When MgGeN2 (Pna21) is measured, the band gap is 4.28 eV (film, optical transmittance). At the HSE06@PBE level, the (11-20) surface of MgGeN2 [R3m] (9.6 Å film) shows a computed band gap of 1.9 eV.

According to PBE0@PBE, a two-dimensional crystal of Bi5SbTe9 [Cm] (number of layers: 2) has a computed band gap of 1.4 eV.

At the HSE06@PBE level, Pb2SeSO6 [Pm] shows a computed band gap of 4.1 eV.

At the DFT-PBEsol level, a (11-20)-oriented surface of TlAlPAs [P3m1] (d_slab = 8.2 Å) shows a computed band gap of 1.2 eV.

According to DFT-PBE, a (1 0 0)-oriented surface of In5PAs4 [I-4m2] (d_slab = 4.3 Å) has a computed band gap of 1.4 eV.

According to rev-vdW-DF2, SnBiSbTe4 [R3m] has a computed band gap of 0.2 eV.

At the DFT-PBE level, In3GaSb4 [Amm2] shows a computed band gap of 0.0 eV.

In the lab, SnSSe (alloy, P-3m1) shows a band gap of 1.59 eV (nanostructure, diffuse reflectance). According to rev-vdW-DF2, SnSSe [C2/m] has a computed band gap of 0.6 eV.

According to DFT (LDA), the (110) surface of L10 PdAu [P4/mmm] (8.0 Å film) has a computed band gap of 0.0 eV.

According to DFT-PBEsol, a (0 1 0)-oriented surface of TaNbSb2 [Imm2] (d_slab = 11.1 Å) has a computed band gap of 0.0 eV.

At the WC level, YPbPSe [P4/mmm] shows a computed band gap of 0.0 eV.

Experiment gives bulk Ru (hexagonal, P63/mmc) a band gap of 0 eV (a metal, no gap). According to DFT (LDA), a (0 0 1)-oriented surface of fcc elemental ruthenium (d_slab = 3.7 Å) has a computed band gap of 0.0 eV.

According to RPBE, a (3 1 1)-oriented surface of fluorite-type cobalt disilicide [Fm-3m] (d_slab = 9.6 Å) has a computed band gap of 0.0 eV.

According to DFT-PBE, Lu2TaNbO8 [P2] has a computed band gap of 3.6 eV.

According to DFT-PBE, the (11-20) surface of GaAlSb2 [R3m] (4.4 Å film) has a computed band gap of 1.2 eV.

According to DFT-HSE06, Al5P4As [I-4] has a computed band gap of 2.3 eV.